PET-OMat-S (machine-learned potential) gives triclinic CdHg2Se6Zn3 (P1, No. 1) an average volume per atom of 26.8 Å^3/atom.

r²SCAN+SOC gives orthorhombic C2N2NbZr3 (Cmmm, No. 65) (at the lattice parameters of HfZr3C2N2) a D(E) averaged from about 0.2 eV below to about 0.2 eV above E_F of 0.321 states/eV per atom.

MS-PBEl gives SrAs2Se2S2 (P1) an average volume per atom of 30.1 Å^3/atom.

DFT-PBEsol gives rhombohedral Al7As4PSb2 (R3m, No. 160) a hole effective mass (harmonic mean over directions) of 0.254 m0, a modulus of rigidity (Hill average) of 36.23 GPa, a Hill-averaged Young's modulus of 92.06 GPa, a C11 of 121.2 GPa and a C12 of 41.82 GPa.

DFT-HSE06 predicts that rhombohedral B3V (R-3m, No. 166) (at the lattice parameters of WB3) has a lowest Γ-point phonon frequency excluding acoustic modes (imaginary reported as negative) of 210.7 cm⁻¹.

DFT-r2SCAN predicts that tetragonal AgAuTi4Zr6 (I4/mmm, No. 139) has a volumetric mass density of 7.164 g/cm^3, a mean nearest-neighbor separation of 3.009 Å, a unit-cell edge length a of 4.403 Å, a lattice constant c of 24.96 Å and a ⟨d_NN⟩ (Au site, 12-fold coordination) of 3.056 Å.

HSE03 predicts that tetragonal HfInTiZn (P4mm, No. 99) has a D(E) averaged from about 0.2 eV below to about 0.2 eV above E_F of 0.875 states/eV per atom and a mean Fermi speed of 2.835 10⁵ m/s.

WC gives Pb6S3SeTe2 (C2/m) (remark: doubtful) a hole effective mass (harmonic mean over directions) of 0.120 m0.

BEEF-vdW predicts that orthorhombic Ag3AuV (Cmcm, No. 63) (remark: not the ground state; doubtful) has a D(E) averaged from about 0.4 eV below to about 0.4 eV above E_F of 0.794 states/eV per atom and an energy of mixing ΔE_mix (reference states: VAu4 and VAg4, both in space group I4/mmm) of 17.96 meV atom⁻¹.

DFT-PBEsol predicts that Ta2NbW3C3 (P3m1) has a C33 of 537.6 GPa, a C44 of 155.0 GPa, a VRH Poisson's ratio of 0.258, a polycrystalline P-wave velocity of 5.935 km s⁻¹, a polycrystalline transverse sound velocity of 3.389 km s⁻¹ and a Debye temperature Θ_D from the average sound velocity of 477.6 K.

r²SCAN+D4+SOC predicts that orthorhombic Cs3InP2 (Ibam, No. 72) has an average volume per atom of 37.8 Å^3/atom. Measurements on Cs3InP2 (P-1) find a volume of 38.09 Å³/atom (diffraction).

revTPSS predicts that orthorhombic La6O4PbSn (Cmmm, No. 65) (remark: doubtful: it includes the strain energy of another functional's geometry) has an E_form of -2.21 eV/atom.